With N12, we obtain for Ba4SeTe3 (space group Cmmm) (-0.8% biaxial strain in the (001) plane) a mean electronic relative permittivity of 5.803 and a long-wavelength refractive index (mean over directions) of 2.409.
With PBEsol, we obtain for Cd$_{5}$ZnSSe$_{5}$ (space group R3) a hole mass (harmonic mean over directions) of 0.199 m_e, a shear modulus (Hill average) of 16.96 GPa, a Young's modulus (Hill average) of 46.12 GPa, an elastic constant C11 of 79.16 GPa and an elastic constant C12 of 46.46 GPa.
With HSE06, we obtain for Au$_{3}$In (space group I4/mmm) a lowest optical phonon at the zone centre (negative if imaginary) of 43.95 cm⁻¹.
With r²SCAN, we obtain for LaAlIn2O6 (space group R-3) a volume of 14 Å³ per atom.
Calculations on TaZr$_{2}$Te$_{6}$ (space group P$\bar{3}$m1) with r2SCAN+rVV10 yield a volume of 30 Å³ per atom.
With r²SCAN, we obtain for CuAu-ordered CuInS$_{2}$ a mean electron mass of 0.08 electron masses. In experiments on CuInS2 (I-42d), the electron mass is 0.16 m_e.
Calculations on Y$_{2}$ZnAl$_{6}$ (space group C2/m) with PBEsol (remark: doubtful: it relaxed to a cell whose proportions differ from the given one's by over 8%) yield an energy of formation of -0.4 eV per atom.
With PBEsol, we obtain for SnSi$_{3}$ (space group P$\bar{3}$m1) a density of 3.622 g/cm³, a mean distance to the nearest neighbour of 2.415 Å, a lattice constant a of 4.013 Å, a lattice constant c of 13.35 Å and a mean distance from the Sn site to its 4 nearest neighbours of 2.543 Å.
With PBEsol, we obtain for LaAgPt$_{2}$Zn$_{2}$ (space group Cccm) (remark: doubtful) a density of states within about 0.4 eV of the Fermi level of 0.433 states/eV per atom.
With PBEsol+D3, we obtain for CdZn$_{3}$Se$_{2}$Te$_{2}$ (space group P3m1) (remark: doubtful: it includes the strain energy of another functional's geometry) an energy of formation of -0.4 eV per atom.
With LDA (VWN), we obtain for CsGaPH (space group P3m1) a calculated smallest direct gap of 1.085 eV.
With PBEsol, we obtain for AcHgO6I (space group P312) (-1.5% biaxial strain in the (0001) plane) an energy relative to the unstrained cell of 4.478 meV/atom and a mean in-plane stress, positive in tension of -3.081 GPa.
Calculations on La$_{4}$AlPt$_{3}$Ge$_{4}$ (space group C2) with r²SCAN yield a mean distance from Al to its 3 nearest neighbours of 2.478 Å and a mean distance from Pt to its 3 nearest neighbours of 2.503 Å.
With optB86b-vdW+SOC, we obtain for gamma′-Ni$_{3}$Al a density of states within about 0.2 eV of the Fermi level of 0.924 states/eV per atom, a largest spin moment on one atom of 0.234 μB and a largest orbital moment on one atom, in size of 0.014 μB. As measured, Ni3Al (Pm-3m) has an ordered moment of 0.075 μB (cubic Cu3Au type (L1_2), for Ni, magnetisation).
With DD-RSH-CAM, we obtain for BN (space group F$\bar{4}$3m) (+1% (111) biaxial strain) a calculated band gap of 6.6 eV. In experiments on unstrained BN (zincblende, F-43m), the band gap is 6.4 eV (300 K, indirect).
With PBEsol, we obtain for Mg3Zn2O5 (space group I4/mmm) (+5.4% shear strain between [001] and [100]) an energy relative to the unstrained cell of 9.952 meV/atom and a shear stress of 6.199 GPa.